First-principles data

LDA predicts that H5NCl2 (Imm2) (under 8 GPa pressure) has an atomic volume of 10.1 Å³ per atom. HSE gives tantalum pentoxide (C2/m) (biaxially strained by -1% in the (100) plane) a calculated direct gap Eg,dir of 4.373 eV. In the lab, unstrained Ta2O5 (Amm2) shows a band gap of 4.0 eV (powder, diffuse reflectance). HSE gives alpha-copper indium diselenide a calculated direct gap Eg,dir of 0.765 eV. When it is measured, the band gap is 1.0 eV (chalcopyrite, 298 K). GGA-PBEsol predicts that NbCa2N3 (C2/c) has a bulk elastic modulus of 124 GPa. PET-OMAD-S (machine-learned potential) predicts that YZrSb2 (R-3m) has an elastic stiffness constant C44 of 70.00 GPa, a VRH Poisson's ratio of 0.302, a longitudinal sound speed in the polycrystalline material of 4.444 km s⁻¹, a polycrystalline transverse sound velocity of 2.368 km s⁻¹ and an elastic Debye temperature θD of 265.9 K. r²SCAN predicts that Na4HF3 (Pm-3m) has an atomic volume of 12.4 Å³ per atom. HSE gives ZnGa2SiAs4 (I-42m) (-1% biaxial strain in the (100) plane) an atomic volume of 22.0 Å³ per atom. r²SCAN gives InAuNiPd (Pmmm) a longest Au bond length in the first coordination shell of 2.867 Å. BEEF-vdW gives AgO2F6 (P-1) (under 1 GPa pressure) a maximum atom-resolved spin moment of 0.441 Bohr magnetons. SOGGA predicts that Cs2K2ZnAs2 (R-3m) has an elastic Debye temperature θD of 144.8 K. LDA predicts that bct indium has an atomic volume of 24.7 Å³ per atom. Measurements on it find a volume of 26.14 Å³/atom (diffraction). SevenNet-l3i5 (machine-learned potential) predicts that Pd2B (I4/mcm) has an atomic volume of 11.9 Å³ per atom. Experiment gives Pd2B (Pnnm) a volume of 12.47 Å³/atom (diffraction). GGA-PBEsol predicts that InAl2N3 (I-4m2) (-3% uniaxial strain along [110]) has a lowest optical phonon frequency at Γ (imaginary shown as negative) of 152.5 cm⁻¹, a Tr(κL)/3 at 300 K of 91.57 W/(m·K), a basal-plane (⊥ c) lattice thermal conductivity at T = 300 K of 113.2 W/(m·K) and a mean phonon thermal conductivity κph at 300 K, excluding phonon-isotope scattering of 92.17 W/(m·K). WC gives Cu2NbAs2 (P-3m1) an atomic volume of 16.2 Å³ per atom. rVV10 predicts that PtTeClF (P-1) has a bulk elastic modulus of 31 GPa. GGA-PBEsol predicts that PdNi5V2 (I4/mmm) has a bulk elastic modulus of 228 GPa. HSE predicts that Zn2MgTe3 (Imm2) has a lowest optical phonon frequency at Γ (imaginary shown as negative) of 54.76 cm⁻¹. r²SCAN predicts that Ga2Co (P4/mmm) (biaxially strained by -1% in the (110) plane) has an ε⊥ (normal to the (110) plane) of 1.018 %. r2SCAN+D3(BJ)-ATM predicts that RbAgPtF6 (P312) has a calculated energy band gap of 2.71 eV. r²SCAN predicts that RhPd5V2 (I4/mmm) (remark: doubtful) has a lowest optical phonon frequency at Γ (imaginary shown as negative) of 30.14 cm⁻¹. PET-OMAD-S (machine-learned potential) predicts that ScCN2F (Cmcm) has a bulk elastic modulus of 83 GPa. HSE12s gives Y2GaAl (P4/mmm) (remark: without LO-TO splitting) a highest-frequency Γ mode without LO–TO splitting of 230 cm⁻¹. GGA-PBEsol gives CuYP (P-6m2) a calculated energy band gap of 0.00 eV. r²SCAN predicts that ZnAl (R-3m) has an atomic volume of 15.2 Å³ per atom.